r2SCAN meta-GGA run on LiSb3O8 [P21/c] finished: cell parameter a = 5.624 Å, cell length b = 4.720 Å, c = 10.30 Å [observed: a = 5.602 Å (powder, X-ray diffraction, on the paper's own axes)]
r2SCAN meta-GGA run on Ba2CuO3 [Immm], P substituting for O (next to 1 Cu), 1 in 15 finished: cell parameter a = 3.866 Å, cell length b = 4.232 Å, c = 13.12 Å, mean distance between the dopant and the closest atom = 2.182 Å, relative change in mean atomic volume = 5.138 %
r2SCAN meta-GGA run on SrPdSb [P63/mmc], bismuth on the antimony site (Bi_{Sb}), 1/8 substitution finished: cell parameter a = 4.553 Å, c = 9.208 Å, average distance from the dopant site to its 3 nearest neighbors = 2.701 Å, relative change in mean atomic volume = 0.692 %
r2SCAN meta-GGA run on L21 Co2FeSi, germanium on the cobalt site (Ge_{Co}), 1/16 substitution finished: cell parameter a = 5.636 Å, average distance from the dopant site to its 8 nearest neighbors = 2.520 Å, relative change in mean atomic volume = 1.983 %
r2SCAN meta-GGA run on hP16-WB3 [P63/mmc] finished: cell parameter a = 5.181 Å, c = 6.297 Å [observed: a = 5.199, c = 6.347 Å (hexagonal, 300 K, powder X-ray diffraction)]
DFT (PBEsol) run on elemental rubidium, (001)-oriented slab, around 11 Å in thickness finished: cell parameter a = 5.693 Å, mean NN distance = 4.860 Å, thickness excluding van der Waals radii = 8.202 Å
r2SCAN meta-GGA run on MgCdZn2Te4 [Pm], arsenic on the tellurium site (As_{Te}) (next to 1 Cd, 2 Mg and 1 Zn), 12.5% As-doped finished: cell parameter a = 7.368 Å, cell length b = 4.394 Å, c = 7.532 Å, average distance from the dopant site to its 4 nearest neighbors = 2.530 Å, relative change in mean atomic volume = -3.228 %
r2SCAN meta-GGA run on Heusler FeCo2Ge [Fm-3m], rhodium on the cobalt site (Rh_{Co}), 1/16 substitution finished: cell parameter a = 5.730 Å, average distance from the dopant site to its 8 nearest neighbors = 2.534 Å, relative change in mean atomic volume = 1.435 %
DFT (PBEsol) run on M-gadolinium orthoniobate, hydrogen on the oxygen site (H_{O}) (4-fold site), 3.12% H-doped finished: cell parameter a = 7.037 Å, cell length b = 11.03 Å, c = 5.075 Å, mean distance between the dopant and the closest atom = 1.905 Å, relative change in mean atomic volume = -0.032 %
r²SCAN+rVV10 run on suredaite (PbSnS3), bismuth on the tin site (Bi_{Sn}), 1/8 substitution finished: cell parameter a = 8.766 Å, cell length b = 3.839 Å, c = 14.09 Å, average distance from the dopant site to its 6 nearest neighbors = 2.719 Å, relative change in mean atomic volume = 0.821 %
r2SCAN meta-GGA run on A15 Ti3Ir [Pm-3n], Mg substituting for Ir, 12.5% Mg finished: cell parameter a = 5.027 Å, average distance from the dopant site to its 12 nearest neighbors = 2.918 Å, relative change in mean atomic volume = 1.902 %
r2SCAN meta-GGA run on chalcopyrite AgInS2 [I-42d], Co substituting for In, 1 in 8 finished: cell parameter a = 5.859 Å, c = 11.17 Å, average distance from the dopant site to its 4 nearest neighbors = 2.247 Å, relative change in mean atomic volume = -2.523 %
HSE06 hybrid DFT run on barium triselenide [Cmcm], sulfur on the selenium site (S_{Se}) (4-fold site), 8.33% S-doped finished: cell parameter a = 8.474 Å, cell length b = 10.87 Å, c = 5.969 Å, average distance from the dopant site to its 2 nearest neighbors = 2.225 Å, relative change in mean atomic volume = -0.332 %
r2SCAN meta-GGA run on Sc2RuGeSi [C2/m] finished: cell parameter a = 10.11 Å, cell length b = 4.068 Å, c = 9.607 Å, density ρ = 5.544 g/cm³, mean NN distance = 2.557 Å, ∠(a, c) of the conventional cell = 117.9 °
r2SCAN meta-GGA run on Sr3In7Ga4 [P-1], mercury on the indium site (Hg_{In}) (5-fold site), 1/14 substitution finished: cell parameter a = 4.642 Å, cell length b = 9.100 Å, c = 9.393 Å, average distance from the dopant site to its 5 nearest neighbors = 2.824 Å, relative change in mean atomic volume = -0.549 %
r2SCAN meta-GGA run on Pt2CuAl [P4/mmm], silver on the aluminum site (Ag_{Al}), 1/8 substitution finished: cell parameter a = 3.979 Å, c = 3.510 Å, average distance from the dopant site to its 12 nearest neighbors = 2.754 Å, relative change in mean atomic volume = 1.031 %